Calculated properties

Cu6Fe2SnS8 [P-4m2] by HSE06 hybrid DFT => calculated smallest valence-to-conduction band separation at the same k-point 1.20 eV
CaUO4 [R-3m] by HSE06 hybrid DFT => calculated smallest valence-to-conduction band separation at the same k-point 4.22 eV, D_calc 7.52 g/cm³, energy relative to competing phases -69 meV per atom [lab value: density 7.45 g/cm³]
NaSr3CdAsS3 [R3m] by r2SCAN meta-GGA => calculated smallest valence-to-conduction band separation at the same k-point 1.62 eV
NdPtSb [F-43m] by HSE06 hybrid DFT (remark: 4f levels left out) => calculated smallest valence-to-conduction band separation at the same k-point 0.88 eV
ordered Cd0.2Zn0.8Te [P3m1] by HSE06 hybrid DFT => calculated smallest valence-to-conduction band separation at the same k-point 1.86 eV, calculated SOC-corrected band gap 1.55 eV
BaTa2O6 [P4/mmm] by HSE06 hybrid DFT => calculated smallest valence-to-conduction band separation at the same k-point 4.01 eV, calculated SOC-corrected band gap 3.61 eV [lab value: BaTa2O6 (orthorhombic): band gap 4.1 eV; BaTa2O6 (tetragonal, P4/mbm): band gap 3.8 eV]
Sr4YAlO6Cl2 [Pmma] by HSE06 hybrid DFT => calculated smallest valence-to-conduction band separation at the same k-point 5.31 eV
LiPbF3 [Pnma] by HSE06 hybrid DFT => calculated smallest valence-to-conduction band separation at the same k-point 5.51 eV, D_calc 7.13 g/cm³, energy relative to competing phases 31 meV per atom
Rb2LiCuMg2Te3Se [P1] by HSE06 hybrid DFT => calculated smallest valence-to-conduction band separation at the same k-point 2.86 eV, calculated SOC-corrected band gap 2.68 eV
YPaO4 [R-3m] by r2SCAN meta-GGA => calculated smallest valence-to-conduction band separation at the same k-point 2.58 eV
VO2F·H2O [P1] by HSE06 hybrid DFT => calculated smallest valence-to-conduction band separation at the same k-point 3.99 eV
NaCaHO [P4/nmm] by HSE06 hybrid DFT => calculated smallest valence-to-conduction band separation at the same k-point 5.37 eV
Rb2MgSnSe2S2 [P-421m] by HSE06 hybrid DFT => calculated smallest valence-to-conduction band separation at the same k-point 3.17 eV
BaCH4 [Pnma] by HSE06 hybrid DFT => calculated smallest valence-to-conduction band separation at the same k-point 3.69 eV
Sr2CuGaO3S [P4/nmm] by HSE06 hybrid DFT => calculated smallest valence-to-conduction band separation at the same k-point 2.06 eV, calculated SOC-corrected band gap 2.05 eV [lab value: band gap 2.43 eV (powder, diffuse reflectance)]
ZnInAl4As5Te [Pmc21] by HSE06 hybrid DFT => calculated smallest valence-to-conduction band separation at the same k-point 2.20 eV